1. rhombohedral BFO, uniaxially strained by -1% along [0001]: HSE06 calculated minimum direct band gap 3.509 eV, largest single-site spin moment (m_max) 4.065 Bohr magnetons; vs experimental value: unstrained BiFeO3 (R3c): ordered moment = 3.8 μB (for Fe, approximate)
2. MgLaIr2Ge2 [P-3m1]: r²SCAN ρ(300 K) 29.8 μΩ·cm
3. CuSbS4 [C2/c]: LDA (remark: doubtful: the gap is so narrow that the bands may be inverted) harmonic average of the effective mass of holes over crystal directions 0.818 m0
4. 2H-gold: mBEEF near-Fermi-level density of states (DOS, window half-width ≈ 0.4 eV) 0.310 states/eV per atom
5. K2PtS2 [Immm]: PET-OMat-S (machine-learned potential) cell volume per atom 25.0 Å3/atom; vs experimental value: volume = 23.82 Å³/atom (diffraction)
6. Zr3CuPtNiAl3 [P-6]: MACE-MPA-0 (machine-learned potential) (remark: without LO-TO splitting) top zone-centre optical mode 310 cm^-1
7. WRu3Si4 [R3]: GGA-PBEsol near-Fermi-level density of states (DOS, window half-width ≈ 0.2 eV) 0.572 states/eV per atom
8. IrSb [P63/mmc], uniaxially strained by +3.6% along [1-100]: GGA-PBEsol cell parameter a 4.104 Å, c lattice constant 5.502 Å, density 13.39 g cm⁻³, nearest-neighbor distance averaged over all atoms 2.706 Å, distance from iridium to the closest atom in its first coordination shell 2.706 Å, maximum distance from Ir to its first-shell neighbors 2.751 Å; vs experimental value: unstrained IrSb (NiAs type, P63/mmc): a = 3.987, c = 5.521 Å
9. Ag2TeF6 [P-31m]: TASK harmonic average of the effective mass of holes over crystal directions 1.090 m0
10. Zr3FeO [Pm-3m]: r²SCAN (remark: not the ground state) formation energy from the elements -1.04 eV per atom
11. La2InS4Cl [C2/m]: r²SCAN formation energy from the elements -2.00 eV per atom
12. ordered AgTe0.25S1.75 [P1], +1.2% biaxial strain parallel to (001): PET-OMat-S (machine-learned potential) cell volume per atom 24.4 Å3/atom
13. HfFe4Pd [F-43m]: r²SCAN formation energy from the elements -0.18 eV per atom
14. SrSc2HfO6 [R-3]: BLYP cell volume per atom 15.8 Å3/atom
15. Cs2LiGaCl6 [P-3m1]: GGA-PBEsol bulk modulus K 14 GPa
16. ordered Mg0.75Zn0.25Se [Amm2]: HSE06 calculated E_g 3.17 eV
17. Mn2C [I4/mcm]: r²SCAN cell parameter a 5.008 Å, c lattice constant 4.514 Å, density 7.151 g cm⁻³, nearest-neighbor distance averaged over all atoms 2.169 Å, avg. distance from C to its 10 NNs 2.187 Å
18. Ti2CS [R3m], on the lattice of Hf2CS: r²SCAN mean Fermi velocity ⟨v_F⟩ 2.668 10⁵ m/s
19. PbAg2S2 [P-3m1]: GGA-PBEsol (remark: without LO-TO splitting) top zone-centre optical mode 249 cm^-1
20. CdHfN2 [R-3m], -0.8% biaxial strain parallel to (0001): HSE12 calculated E_g 3.30 eV
21. TiCoBi [F-43m]: r²SCAN effective mass of electrons 1.95 m0
22. TaW3 [Immm]: GGA-PBEsol near-Fermi-level density of states (DOS, window half-width ≈ 0.2 eV) 0.372 states/eV per atom, mean Fermi velocity ⟨v_F⟩ 7.893 10⁵ m/s, Voigt–Reuss–Hill shear modulus 132.8 GPa, E_Hill 346.2 GPa, Poisson's ratio (Voigt–Reuss–Hill average) 0.304, polycrystalline longitudinal elastic wave velocity v_l 4.992 km s⁻¹
23. sulphur [P3221], applied [1-100]–[11-20] shear of +2.4%: PET-OMat-S+D3(BJ) (machine-learned potential) E_strained − E_unstrained 0.300 meV per atom, τ_shear 0.179 GPa
24. MgCd3S2Se2 [R3m]: r2SCAN+rVV10 calculated E_g 1.34 eV